Simulation summary

## Cd4S3Se (No. 139)
PET-MAD-S 1.6 (machine-learned potential) results
mean atomic volume: 20.9 Å^3/atom

## SnGe6Si (I-4), +3% biaxial strain in the (001) plane
DFT-r2SCAN results
mean atomic volume: 24.7 Å^3/atom

## perovskite barium metastannate
DFT (LDA) results
mean atomic volume: 13.9 Å^3/atom
measured: volume = 13.87 Å³/atom (diffraction)

## PdSnTe (F-43m)
AM05 results
mean atomic volume: 23.9 Å^3/atom

## Ti3HfN4 (No. 25)
DFT-PBEsol results
mean atomic volume: 9.9 Å^3/atom

## LuNa3O3 (No. 221)
PET-OMAD-S (machine-learned potential) results
mean atomic volume: 13.9 Å^3/atom

## MoHf3C4 (No. 65)
SOGGA results
mean atomic volume: 11.5 Å^3/atom

## Al4CuPd2 (No. 123)
PET-MAD-S 1.6 (machine-learned potential) results
mean atomic volume: 15.1 Å^3/atom

## Ag2Cu (No. 69)
HISS results
remark: doubtful: the cells may differ in a second way, such as a distortion that only some of them made, so their differences needn't come from the stated change
mean atomic volume: 15.9 Å^3/atom

## Pd2Co2Sr3BaN2 (No. 69), (010)-plane biaxial strain: +1%
PET-MAD-S 1.6 (machine-learned potential) results
mean atomic volume: 21.1 Å^3/atom

## VHfN2 (No. 141)
r²SCAN+rVV10 results
remark: not the ground state
mean atomic volume: 10.6 Å^3/atom

## CsRbV2N4 (F-43m)
DFT-HSE06 results
mean atomic volume: 17.5 Å^3/atom

## CsYTe2 (R3m)
PET-OMat-S+D3(BJ) (machine-learned potential) results
mean atomic volume: 38.3 Å^3/atom

## AlMoV4 (No. 123)
DFT (LDA) results
mean atomic volume: 13.3 Å^3/atom

## Cd3STe2 (Imm2), -2% biaxial strain in the (001) plane
Stillinger-Weber (force field) results
mean atomic volume: 30.0 Å^3/atom

## BiLiOSe (No. 129)
MACE-MPA-0+D3(BJ) (machine-learned potential) results
mean atomic volume: 17.4 Å^3/atom